DFT results

| compound | space group | case | experiment | functional | remark | calculated minimum direct band gap [eV] |
|---|---|---|---|---|---|---|
| ZnP4 | P41212 | - | - | HSE06@PBE | - | 1.609 |
| ZnCdSSe | P3m1 | +1% biaxial (0001) strain at constant perpendicular cell length | Cd0.5Zn0.5S0.5Se0.5 (wurtzite, P63mc): band gap 2.45 eV (film, 300 K, optical transmission) | HSE06@PBE | - | 1.945 |
| AlGaAu6F12 | R-3m | - | - | HSE06@PBE | - | 1.067 |
| ordered MoS1.25Se0.75 | P3m1 | - | - | PBE+D3(BJ) | - | 0.789 |
| orthorhombic germanium monosulfide | Pnma | ε_[001] = +2%, uniaxial | unstrained GeS (Pnma): smallest direct gap 1.59 eV (single crystal, 295 K, photoreflectance) | GW (G0W0 from PBE) | - | 1.603 |
| GeSSe | - | sheet, on the lattice of SnSSe | - | HSE | - | 1.145 |
| ordered W0.75Mo0.25S2 | - | two-dimensional crystal | - | PW91 | - | 1.726 |
| Hf2SnO6 | Immm | - | - | r²SCAN | - | 2.637 |
| AlGa2Sb3 | P3m1 | - | - | PBE0@PBE | - | 1.604 |
| A-type Lu2O3 | P-3m1 | on the lattice of Y2O3 | unstrained Lu2O3 (Ia-3): band gap 5.5 eV (optical edge) | GGA-PBEsol | - | 3.700 |
| RhTaS4 | - | two-dimensional crystal | - | HSEsol | - | 0.987 |
| SnPbK2O3 | C2 | +2% biaxial (001) strain at constant perpendicular cell length | - | HSE06@PBE | doubtful: the step to a band edge, which was taken from another method's bands, may not hold here | 1.977 |